First-principles data

We ran r2SCAN0 on SrVP2O8 in C2/m and found that its computed gap between filled and empty levels is 4.023 eV and its largest spin moment on one atom is 0.868 μB.
When a (110) slab of RuIrCuAl intermetallic in P4mm (film 4.0 angstroms in thickness) is calculated with LDA, the work function is 4.95 eV.
When a thin (100)-oriented layer of MoCs2OF5 (film thickness ~10 Å, {110}-oriented with respect to the parent cubic axes, Br in place of the outermost F) is calculated with r2SCAN, the ionization potential is 5.61 eV.
When Cu2SiS3 (Cc) is measured, the band gap is 2.56 eV (powder). When monoclinic Cu2SiS3 in Cc is calculated with PBEsol, the computed band gap is 1.23 eV.
We ran BLYP on Pt6AlGa in I-42m and found that its density of states within about 0.4 eV of the Fermi level is 0.536 states/eV per atom.
We ran r2SCAN on Sn substituting for Sb in InAlPSb in Cc (1 in 8) and found that its lattice constant a is 8.535 Å, its lattice constant b is 8.566 Å, its lattice constant c is 7.255 Å, its mean distance from the doped site to its 4 nearest neighbours is 2.731 Å and its change in volume per atom is 0.210 %.
We ran OFR2 on Pd6Y2PS7 in R3 (two widely spaced dopants) and found that its density of states within about 0.4 eV of the Fermi level is 0.250 states/eV per atom.
When the (001) surface of Sc2NO in C2/c (4.4 Å film) is calculated with HISS, the work function is 2.50 eV.